{"formula": "In5GaAl2O12", "sg": "P1", "case": "+1% biaxial strain in the (100) plane", "xc": "DFT-r2SCAN", "remark": "doubtful: the result may have an error that comes from the set-up or the analysis", "first-shell O bond distance (max.) [angstrom]": 2.299}
{"formula": "Hf2GaBi3", "sg": "P-4m2", "case": "-4.5% biaxial strain in the (001) plane", "xc": "DFT-r2SCAN", "out-of-plane strain normal to (001) [%]": 2.929}
{"formula": "NaAlNH", "sg": "P63mc", "xc": "DFT-PBEsol", "hole effective mass m_h* harmonically averaged over directions [m₀]": 1.263, "shear modulus (VRH average) [GPa]": 56.76, "E_Hill [GPa]": 138.5, "elastic tensor component C11 [GPa]": 221.8, "elastic tensor component C12 [GPa]": 69.35}
{"formula": "HfSnS4", "sg": "P-3m1", "xc": "PET-OMAD-S+D3(BJ) (machine-learned potential)", "volume [Å^3/atom]": 21}
{"formula": "LiInZrSe3", "sg": "P21/m", "xc": "r²SCAN0", "computed bandgap energy [eV]": 1.8}
{"formula": "PbTiO3", "sg": "R3c", "xc": "DFT-PBEsol", "maximum zone-centre vibrational frequency of the computational cell [cm-1]": 795.5}
{"formula": "tetragonal TlInTe2", "sg": "I4/mcm", "case": "at 3 GPa", "xc": "DFT-r2SCAN", "volume [Å^3/atom]": 31, "experimental value": "TlInTe2 (I4/mcm) at ambient pressure: volume 32.28 Å³/atom (diffraction)"}
{"formula": "Sn2Pt2S6TeSe", "sg": "Cm", "xc": "rVV10", "remark": "without LO-TO splitting", "ω_max(Γ) [cm-1]": 306}
{"formula": "Hf2TaVS4Se4", "sg": "C2/m", "xc": "optB88-vdW+SOC", "total magnetic moment per atom [μ_B/atom]": 0.2}
{"formula": "InAl2NSb2", "sg": "Imm2", "xc": "LAK", "remark": "doubtful: it includes the strain energy of another functional's geometry", "E_f [eV per atom]": -0.3}
{"formula": "CsKWO2F4", "sg": "Cm", "case": "+1.5% biaxial strain in the (001) plane", "xc": "DFT-r2SCAN", "remark": "without LO-TO splitting", "ω_max(Γ) [cm-1]": 883}
{"formula": "potassium hexafluoroosmate(V) (KOsF6)", "sg": "R-3m", "xc": "DFT-PBEsol", "bulk modulus B_0 [GPa]": 16}
{"formula": "GaB2P3", "sg": "P3m1", "xc": "vdW-DF3-opt2", "volume [Å^3/atom]": 14}
{"formula": "Al4P3As", "sg": "P-4m2", "case": "+1% biaxial strain in the (001) plane", "xc": "DFT-HSE06", "softest optical mode frequency at q = 0 (negative if unstable) [cm-1]": 103.7}
{"formula": "MgZn5Te6", "sg": "P3m1", "case": "+0.8% biaxial strain in the (10-10) plane", "xc": "GW (G₀W₀@PBEsol)", "computed minimum vertical band gap [eV]": 2.107}
{"formula": "Au2Pd3In", "sg": "P-6m2", "xc": "DFT-HSE06", "volume [Å^3/atom]": 17}